rhombohedral Ag<sub>6</sub>Cu (R-3) was studied in PET-MAD-S 1.6 (machine-learned potential), where its incompressibility equals 93 GPa.

ScPt3Ge (P4mm) was studied in r²SCAN+rVV10, where its near-Fermi-level density of states (DOS, window half-width ≈ 0.2 eV) equals 0.361 states/eV per atom.

tetragonal CoMnS<sub>2</sub> (P-4m2) was studied in LDA (VWN), where its near-Fermi-level density of states (DOS, window half-width ≈ 0.2 eV) equals 0.678 states/eV per atom and its mean carrier speed at the Fermi energy equals 2.220 10⁵ m/s.

monoclinic manganese thiophosphate (MnPS<sub>3</sub>) (C2/m) was studied in rev-vdW-DF2, where its largest local spin magnetic moment μ<sub>spin</sub> equals 4.156 μB. In experiments on it, the ordered moment is 4.43 μB (for Mn, by neutron diffraction).

Within LDA, Ge3SnS3Te (Amm2) is found to have a calculated energy band gap of 0.0 eV.

Within PET-OMat-S (machine-learned potential), Co3Fe (P63/mmc) (remark: without LO-TO splitting) is found to have an ω<sub>max</sub>(Γ) of 276 1/cm.

PdZn2Al (P63/mmc) was studied in PET-OMat-S (machine-learned potential), where its ΔH<sub>f</sub> equals -0.4 eV per atom.

orthorhombic GaInN<sub>4</sub>Sc<sub>2</sub> (Ima2) (external pressure of 7.5 GPa) was studied in PET-MAD-S 1.6+D3(BJ) (machine-learned potential), where its V/N equals 13 Å³ per atom.